| formula | symmetry | case | theory | result | experimental value |
|---|---|---|---|---|---|
| orthorhombic Re2Ga3Ge3 | No. 65 | - | DFT (r2SCAN) | total magnetic moment per atom 0.00 Bohr magnetons per atom | - |
| tetragonal Li2AuPS4 | No. 82 | - | DFT (r2SCAN) | density 3.83 g/cm^3; cohesion energy 3.44 eV atom⁻¹ | - |
| CaLa2InH | P4/mmm | - | DFT (r2SCAN) | largest local moment 0.10 μB; magnetization 0.07 T; spin polarization ratio at the Fermi energy (absolute value) 26 % | - |
| orthorhombic HfTc7Ga | No. 42 | spin-unpolarized | DFT (r2SCAN) | formation energy from the elements -0.09 eV atom⁻¹ | - |
| hexagonal LiEr3SiS7 | No. 173 | - | r2SCAN+rVV10, for one domain at 0 K | absolute value of the piezoelectric charge constant d33 along the c axis 77.7 pC/N | - |
| K2LiScH6 | Fm-3m | - | HSE06+D3 | computed band-gap energy 3.96 eV | - |
| cubic Li2MgGa | No. 216 | - | DFT (PBE) | total magnetic moment per atom 0.00 Bohr magnetons per atom | - |
| orthorhombic Th4Be3C5 | No. 25 | - | vdW-DF3-opt2 | mean atomic volume 15.5 Å³/atom | - |
| orthorhombic Ti2Be2Al | No. 43 | - | DFT (r2SCAN) | formation energy from the elements -0.21 eV atom⁻¹ | - |
| zircon (ZrSiO4) | - | element: Si, hole: whole | DFT (r2SCAN) | E(first peak) − E(first inflection) 3.50 eV | - |
| tetragonal TlFeS2 | No. 119 | - | r2SCAN+rVV10 | total magnetic moment per atom 0.00 Bohr magnetons per atom | - |
| perovskite calcium metastannate | - | - | DD-r2SCANH with spin-orbit coupling | computed band-gap energy 5.39 eV | band gap = 4.4 eV (powder, diffuse reflectance) |